First-principles data

Q: What does r2SCAN give for KLi5Nb6O12 (space group P-6m2)?
A: The heat of formation is -2.56 eV per atom.

Task: estimate the r2SCAN result for Ti2Be2C3 (space group R-3m).
Answer: heat of formation -0.68 eV per atom

Task: estimate the r²SCAN+rVV10, against HSE06's band edges result for an interstitial hydrogen atom in Cs3As2I9 (space group P-3m1).
Answer: depth ΔE of the deepest defect level from the closer of E_c and E_v 0.66 eV, donor transition level below the conduction band minimum 0.66 eV and acceptor level of interstitial hydrogen above the valence-band maximum 1.29 eV

Task: estimate the r2SCAN result for the (010) surface of AcRh2B2 (space group Fddd).
Answer: E_surf 1.34 J/m2

Q: What does r2SCAN give for Li2AlON (space group R3m)?
A: The crystallographic density D_x is 2.55 g cm⁻³ and the atomization energy per atom is 4.64 eV per atom.

Task: estimate the r2SCAN result for LaPa3As (space group I4/mmm).
Answer: average volume per atom 25.5 Å^3/atom

Task: estimate the r2SCAN result for Li8Pd5H7 (space group I4mm) (no spin).
Answer: average volume per atom 10.1 Å^3/atom

Task: estimate the r2SCAN result for EuPdCu4 (space group P-6m2).
Answer: maximum local magnetic moment 6.72 μB, saturation magnetization 0.86 T, Fermi-level spin polarization magnitude 50 % and ferromagnetic stabilization energy relative to the lowest competing magnetic order 10 meV per magnetic atom

Q: What does VASP (PBEsol with hybrid band edges) give for a crystal of silicon grown at 1200 °C with gallium impurities at a density of 10^19.85 cm⁻³ (remark: in holes, at the solubility limit)?
A: The log₁₀(doping limit/cm⁻³) is 20.04.

Q: What does r2SCAN give for an interstitial hydrogen atom in FeBe4Al (space group F-43m)?
A: The binding energy of an extra hydrogen atom to the host lattice is -0.63 eV, the lattice volume expansion due to a single hydrogen interstitial is 1.3 Å³ and the ΔM_tot of the cell on adding one H atom is 0.75 μB.

Q: What does VASP (PBEsol) give for beryllium-doped GaP containing 20 mol% InP, with a dopant concentration of 10^17.6 cm⁻³, after growth in 10^−1 bar of hydrogen at 720 °C and anion share 1 followed by annealing at 550 °C?
A: The log10 p (cm^-3) is 17.54, the acceptor binding energy is 0.0380 eV and the supersaturation Δμ is -0.396 eV.

Task: estimate the r2SCAN result for L12 TiRh3.
Answer: average volume per atom 13.9 Å^3/atom
When it is measured, the volume is 13.96 Å³/atom (diffraction).

Task: estimate the DD-r²SCANH with spin-orbit coupling result for ZrAs2O7 (space group C2/c).
Answer: offset of the lowest direct gap above the band gap computed with DD-r²SCANH 0.06 eV

Q: What does r2SCAN give for the Cu2Hf5S12(0001) surface (space group R-3m)?
A: The E_surf is 0.03 J/m2.

Q: What does our DFT code (r²SCAN) give for ZnTe, doped with 10^16.9 cm⁻³ Ag, grown at 520 °C with anion share 1 (remark: an upper limit)?
A: The base-10 logarithm of the compensating charge per cubic centimeter is 12.

Q: What does r2SCAN give for Fe5Sb4 (space group Imm2)?
A: The average volume per atom is 17.4 Å^3/atom.